Simulation summary

## Th3P4-type La3Se4
PBEsol, at 300 K with vibrations results
V(300 K) from PBEsol including phonons: 25.94 Å³/atom
lab value: volume = 26.45 Å³/atom (diffraction)